| Compound | Space group | Case | Theory | Result | measured |
|---|---|---|---|---|---|
| tetragonal NiCoScSi2 | I-4m2 | - | PBEsol | V/N 13 Å3/atom | - |
| tetragonal CuZr2H | I-4m2 | - | r2SCAN | ρ_calc 6.73 g/cm3; energy relative to the most stable decomposition products 54 meV/atom; crystal binding energy relative to isolated atoms 4.67 eV per atom; density of states at the Fermi energy 1.03 per eV per atom | - |
| monoclinic Ga2InS3 | Cm | - | HSE06 | net spin moment 0.0 μB per atom | - |
| cubic Al6ScLi | Fm-3m | - | PBEsol | logarithmic average phonon frequency ω_log 26.8 meV; defect-free London length λ_L 37 nm; ξ_clean 6656 nm; λ × mean-squared phonon energy 304 meV² | - |
| Pd6In2B | P4/mmm | - | r2SCAN | heat of formation -0.5 eV per atom | - |
| monoclinic RhCs3ClF5 | P21/m | - | the Bethe-Salpeter equation (on r2SCAN's bands) | exciton singlet–triplet splitting 559.7 meV; lowest singlet exciton binding energy from the Bethe–Salpeter equation 3.794 eV; offset above S_1 of the lowest singlet exciton that is not optically dark 3130 meV | - |
| tetragonal Hg2PbF6 | I4/mmm | - | r2SCAN | ρ_calc 8.81 g/cm3; energy relative to the most stable decomposition products 2 meV/atom; crystal binding energy relative to isolated atoms 2.93 eV per atom | - |
| ThZrSb | I4/mmm | - | isotropic Eliashberg theory in PBEsol | isotropic Eliashberg T_c 0.0 K | - |
| tetragonal AlPtMg | P4/nmm | - | r2SCAN, from the optical spectrum | free-carrier plasma energy 6.50 eV | - |
| Ca3La2Zn5Se4 | R-3m | wavelength: 633, thickness: 10 | r2SCAN | chroma √(a*² + b*²) 9; total solar absorptance of a smooth, flat surface 58 %; daylight transmittance at a film thickness of 10 nm 44 %; hyperbolic window width ΔE 0.00 eV; variation of reflectance R with polarisation at 633 nm 13 points | - |
| rhombohedral AlFe4 | R-3m | - | r2SCAN | net spin moment 2.0 μB per atom | - |
| As2S3 | Pna21 | - | r2SCAN+rVV10 | V/N 25 Å3/atom | As2S3 (P21/c): volume = 23.38 Å³/atom (diffraction) |